First-principles data

Calculations on cubic Ir2CuRu [Fm-3m, #225] with r2SCAN meta-GGA yield a heat of formation of 0.32 eV atom⁻¹. With DFT-LDA, we obtain for orthorhombic GaAgSeTe [I212121, #24] a heat of formation of -0.29 eV atom⁻¹. Calculations on orthorhombic SnBePAs [I212121, #24] with DFT (PBEsol) yield a heat of formation of -0.19 eV atom⁻¹. Calculations on tetragonal Pb3AlHf8 [P422, #89] with DFT-LDA (remark: doubtful: it includes the strain energy of another functional's geometry) yield a heat of formation of -0.05 eV atom⁻¹. With r2SCAN meta-GGA, we obtain for rhombohedral AlGaIn3N5 [R3m, #160] a heat of formation of -0.40 eV atom⁻¹. With HSE06 hybrid DFT, we obtain for trigonal NbHf2Zr3N6 [P3m1, #156] (remark: doubtful: it includes the strain energy of another functional's geometry) a heat of formation of -1.69 eV atom⁻¹. With SCAN, we obtain for monoclinic InScN2 [P2/m, #10] (remark: doubtful: it includes the strain energy of another functional's geometry) a heat of formation of -1.03 eV atom⁻¹. With TPSS, we obtain for hexagonal IrNaS2 [P63/mmc, #194] (remark: doubtful: it includes the strain energy of another functional's geometry) a heat of formation of -0.63 eV atom⁻¹. Calculations on monoclinic Zr2HfCa3N6 [C2/m, #12] with SOGGA yield a heat of formation of -1.68 eV atom⁻¹. Calculations on NaInSe2 [R3m] with r2SCAN-L yield a heat of formation of -0.94 eV atom⁻¹. With r2SCAN meta-GGA, we obtain for triclinic AuKSe2O8 [P-1, #2] (remark: doubtful: the cell's symmetry or starting geometry may have kept it from a lower structure) a heat of formation of -0.76 eV atom⁻¹. With r2SCAN meta-GGA, we obtain for monoclinic Zn2Sr3BaAs2Sb2 [Pm, #6] a heat of formation of -1.06 eV atom⁻¹. Calculations on Mg2SnSe4 [I-42m] with PET-OMat-S (machine-learned potential) yield a heat of formation of -0.83 eV atom⁻¹. With r2SCAN meta-GGA, we obtain for triclinic Ge2Al3GaO8 [P1, #1] a heat of formation of -2.40 eV atom⁻¹. With DFT (PBEsol), we obtain for tetragonal AuNiHf2 [P4mm, #99] a heat of formation of -0.43 eV atom⁻¹. Calculations on tetragonal Ga5IrTa [P4/mmm, #123] with r2SCAN+SOC yield a heat of formation of -0.20 eV atom⁻¹. With HSE06 hybrid DFT, we obtain for tetragonal SnCu2Ag [P4mm, #99] a heat of formation of 0.06 eV atom⁻¹. With vdW-DF2, we obtain for hexagonal AlRuMg2 [P63/mmc, #194] a heat of formation of -0.34 eV atom⁻¹. With N12, we obtain for hexagonal Y2RbCsO4 [P-6m2, #187] (remark: doubtful: it includes the strain energy of another functional's geometry) a heat of formation of -2.60 eV atom⁻¹. With MS-PBEl, we obtain for hexagonal HfTe [P-6m2, #187] a heat of formation of -0.72 eV atom⁻¹. Calculations on rhombohedral Ga3InPSb3 [R3m, #160] with PET-OMat-S (machine-learned potential) yield a heat of formation of -0.14 eV atom⁻¹. With r2SCAN meta-GGA, we obtain for tetragonal Zn2CdCa2Te5 [I-4m2, #119] a heat of formation of -0.95 eV atom⁻¹. Calculations on orthorhombic Ni2In3 [Immm, #71] with DFT (PBEsol) yield a heat of formation of 0.03 eV atom⁻¹. Experimentally, Ni2In3 (P-3m1) has a formation enthalpy of -104 kJ/mol (at 298 K). Calculations on rhombohedral WNi3TiHf [R3m, #160] with DFT (PBEsol) yield a heat of formation of -0.24 eV atom⁻¹. Calculations on trigonal LiCsGeF6 [P312, #149] with r2SCAN+D3(BJ) yield a heat of formation of -2.98 eV atom⁻¹. Calculations on rhombohedral Zn5Cd2BeTe8 [R3m, #160] with MACE-MPA-0 (machine-learned potential) yield a heat of formation of -0.45 eV atom⁻¹. With r2SCAN meta-GGA, we obtain for hexagonal Mo2GeN [P63/mmc, #194] a heat of formation of -0.05 eV atom⁻¹. With HSE06+D3(BJ), we obtain for triclinic Al4Se3SH4 [P1, #1] a heat of formation of -0.54 eV atom⁻¹. Calculations on BaBO3 [P1] with MACE-MPA-0 (machine-learned potential) yield a heat of formation of -2.53 eV atom⁻¹. With r2SCAN+rVV10, we obtain for tetragonal Au2Pb5O8 [I4/mmm, #139] a heat of formation of -0.85 eV atom⁻¹. Calculations on tetragonal NiYSiN [P4/nmm, #129] with DFT (PBEsol) yield a heat of formation of -1.23 eV atom⁻¹. Calculations on pyrite-type ruthenium diselenide with LAK (remark: doubtful: it includes the strain energy of another functional's geometry) yield a heat of formation of -0.46 eV atom⁻¹. As measured, it has a formation enthalpy of -175.3 kJ/mol, or -0.6056 eV/atom (298.15 K, weighted average of second- and third-law evaluations, selenium vapour pressure).